Compound; Space group; Case; observed; Functional; Remark; Result
(210) Ba2CuScO4 surface; P4/mmm; -; -; DFT (r2SCAN); -; surface energy per unit area 1.0 J/m^2
HfTiAl; P63/mmc; -; -; DFT-PBEsol; -; total magnetic moment per atom 0.0 μ_B/atom
(001) La2ZnO4 surface; Pnma; -; -; DFT (r2SCAN); -; surface energy per unit area 0.9 J/m^2
CuGa2AsSe2; I-4m2; -; -; DD-r2SCANH with spin-orbit coupling; -; calculated electronic band gap 0.7 eV
Rb2SiSb2; Ibam; -; -; r2SCANh; -; total magnetic moment per atom 0.0 μ_B/atom
Zr15N16; P-1; interstitial B atom (B_i); -; DFT (r2SCAN); -; "binding energy of an extra boron atom to the host lattice -1.94 eV; volume occupied by a single inserted B atom -0.6 Å3; change in the cell's net magnetic moment due to a single boron interstitial 0.00 Bohr magnetons"
weberite Sr2Sb2O7; -; -; -; DD-RSH-CAM with spin-orbit coupling; -; calculated difference between the lowest direct and fundamental band gaps (E_dir − E_g) in DD-RSH-CAM 0.33 eV
PbSnSe2; R-3m; -; -; r2SCAN+rVV10; -; volume per atom 28 Å³/atom
(0001) InZr3N2 surface; P63/mmc; -; -; RPA, on RPBE's structures; -; ΔE_ads of CO at the RPA level -3.13 eV
CaIrSn2; Cmcm; (170) surface; -; DFT (r2SCAN); -; surface energy per unit area 0.9 J/m^2
ordered Hg0.2Cd0.8S; R3m; -; -; r2SCAN+rVV10; -; incompressibility 63 GPa
LiZnN; F-43m; -; formation enthalpy = -137 kJ/mol (powder, high-temperature oxide melt drop solution calorimetry); r2SCANh; -; formation energy from the elements -0.4 eV/atom
CaFe2O4-type BaLa2O4; -; -; -; hybrid DFT (HSE06); -; "calculated direct band gap 4.63 eV; calculated band gap in the presence of spin-orbit coupling 4.52 eV"
UHf3N4; R-3m; -; -; DFT (r2SCAN); -; "shear modulus μ 157 GPa; E 390 GPa"
(111) Cs16SF15 surface; Fm-3m; -; -; DFT (r2SCAN); perhaps lowered by a distortion; surface energy per unit area 0.2 J/m^2
(100) ThMn12-type TiBe12 surface; -; -; -; DFT (r2SCAN); -; surface energy per unit area 2.5 J/m^2
double perovskite Ca2FeMoO6; -; -; ordered moment = 4 μB (for Fe, neutron diffraction), saturation moment per atom = 0.36 μB (B-site ordered monoclinic double perovskite, ceramic, 5 K, SQUID magnetometry); hybrid DFT (HSE06); -; "max. atomic moment 3.98 Bohr magnetons; saturation magnetic polarisation J_s 0.41 T; energy gain of the FM state over the most stable alternative spin configuration 42 meV per magnetic atom"
(11-23) ordered Mg0.8Hg0.2S surface; R3m; -; -; DFT (r2SCAN); -; surface energy per unit area 0.7 J/m^2
(1-10) Lu17MnAl6O36 surface; P1; -; -; DFT (r2SCAN); may be polar; surface energy per unit area 1.7 J/m^2
scheelite-type AgReO4; -; -; -; r2SCAN+rVV10; -; calculated direct band gap 2.42 eV
(210) B2 RhGa surface; -; -; -; r2SCAN+rVV10; -; workfunction 4.7 eV
(103) Rh5Pt2 surface; I4/mmm; -; -; DFT (r2SCAN); -; workfunction 4.9 eV
CdAl4As4Se; R3m; -; -; DFT (r2SCAN); -; "mass density 4.18 g/cm^3; energy relative to competing phases 11 meV per atom; E_coh 3.59 eV/atom"
PrAsO4; I41/a; -; -; DFT-PBEsol; -; energy to promote an f electron to empty band states (Hubbard-I limit) 5.4 eV
Bi3InTe6; R3m; -; -; HSE06+D3; -; "calculated direct band gap 0.76 eV; mass density 7.92 g/cm^3; energy relative to competing phases 7 meV per atom"
Mn2FeGa3; Cmce; -; -; DFT (r2SCAN); -; "mass density 7.58 g/cm^3; energy relative to competing phases 6 meV per atom; E_coh 3.47 eV/atom; DOS(E_F) 0.28 per eV per atom"
CrB-type MoB; -; -; MoB (α, I41/amd): Young's modulus = 345 GPa (298 K); r2SCAN+rVV10; -; "shear modulus μ 211 GPa; E 521 GPa"
Cu2Ga2Te3S; C2; Ru replacing Cu (RuCu); -; the study of a defect (r2SCAN+rVV10, against HSE06's band edges); -; ΔE_f of the defect at midgap under optimal growth conditions for its formation 2.56 eV
(100) Sc3Ag4Al4 surface; Immm; -; -; DFT (r2SCAN); -; surface energy per unit area 1.3 J/m^2
CuCrZrS4; Imma; -; -; DFT (r2SCAN); -; "elongation of the crystal's equilibrium form 1.07; particle flatness (Wulff model) 1.09; Wulff area fraction of the main facet family 45 %; average surface energy of the equilibrium crystal shape 0.67 J/m^2; 5 nm particle formation energy -1.137 eV/atom; Wulff crystal sphericity 0.89"
(021) SrRu3O9 surface; P21/m; -; -; DFT (r2SCAN); -; surface energy per unit area 0.7 J/m^2
AgAs2; C2/c; -; -; DFT (r2SCAN); -; volume per atom 22 Å³/atom